Calculated properties

At the RPBE level, rhombohedral HfTi2Ta2N5 (R3m, No. 160) (remark: doubtful: it includes the strain energy of another functional's geometry) shows an energy of formation of -1.20 eV/atom. According to PBE, monoclinic IrRu7Ge2Si6 (Pm, No. 6) has an energy of formation of -0.49 eV/atom. According to r²SCAN, PtPdGeSi (Pm) (remark: doubtful: it includes the strain energy of another functional's geometry) has an energy of formation of -0.53 eV/atom. According to r²SCAN, orthorhombic Mg2ZnSe2S (Cmc21, No. 36) has an energy of formation of -1.31 eV/atom. At the PBEsol level, trigonal In4P3Sb (P3m1, No. 156) (remark: doubtful: it includes the strain energy of another functional's geometry) shows an energy of formation of -0.13 eV/atom. At the SevenNet-0 (machine-learned potential) level, tetragonal Hf3TiO8 (I-42m, No. 121) shows an energy of formation of -3.43 eV/atom. At the PW91 level, rhombohedral Cd2Zn3S5 (R3m, No. 160) (remark: doubtful: it includes the strain energy of another functional's geometry) shows an energy of formation of -0.74 eV/atom. According to SevenNet-l3i5 (machine-learned potential), Hg5SSe2Te2 (R3m) has an energy of formation of -0.16 eV/atom. At the MACE-MPA-0 (machine-learned potential) level, MoNbN2 (P-6m2) shows an energy of formation of -0.60 eV/atom. According to PBEsol, Li2HfWO6 (R3) (remark: doubtful: it includes the strain energy of another functional's geometry) has an energy of formation of -2.66 eV/atom. According to LDA, cubic Sr2InVO6 (Fm-3m, No. 225) has an energy of formation of -2.88 eV/atom. According to PET-OMat-S (machine-learned potential), tetragonal Pb3Mg3S2Se4 (P4mm, No. 99) has an energy of formation of -0.82 eV/atom. According to LDA, orthorhombic MgGeN2 (Pna21) (remark: doubtful: it includes the strain energy of another functional's geometry) has an energy of formation of -0.86 eV/atom. At the AM05 level, hexagonal YZn2 (P63/mmc, No. 194) (remark: doubtful: it includes the strain energy of another functional's geometry) shows an energy of formation of -0.34 eV/atom. Measurements on YZn2 (Imma) find a formation enthalpy of -143.8 kJ/mol (powder, 298 K, zinc vapour pressure by dew point). At the PBEsol level, orthorhombic PbHfSi2O8 (Imm2, No. 44) shows an energy of formation of -2.29 eV/atom. At the PBEsol level, CdSnSeTe (R3m) shows an energy of formation of -0.35 eV/atom. According to r²SCAN, tetragonal IrCo4Si10 (I4/mmm, No. 139) (remark: doubtful: it includes the strain energy of another functional's geometry) has an energy of formation of -0.43 eV/atom. According to AM05, tetragonal Ga5Sb4As (I-4m2, No. 119) has an energy of formation of -0.17 eV/atom. According to PBE, hexagonal InSb (indium(III) antimonide) (P63/mmc, No. 194) has an energy of formation of 0.05 eV/atom. Experiment gives InSb (F-43m) a formation enthalpy of -7.44 kcal/mol (298 K). At the MACE-MPA-0 (machine-learned potential) level, TaNbMo2 (Cmm2) shows an energy of formation of -0.07 eV/atom. According to PET-OMAD-S (machine-learned potential), rhombohedral Ga4Al3P7 (R3m, No. 160) (R3m order with 43% unlike pairs) has an energy of formation of -0.47 eV/atom. At the PBE level, Mg2HfZrO6 (P4/mmm) (remark: doubtful: it includes the strain energy of another functional's geometry) shows an energy of formation of -2.57 eV/atom. At the PBEsol level, GaInAs2 (C2/m) (remark: doubtful: it includes the strain energy of another functional's geometry) shows an energy of formation of -0.03 eV/atom. At the r²SCAN level, monoclinic In3P2As (Cm, No. 8) shows an energy of formation of -0.37 eV/atom.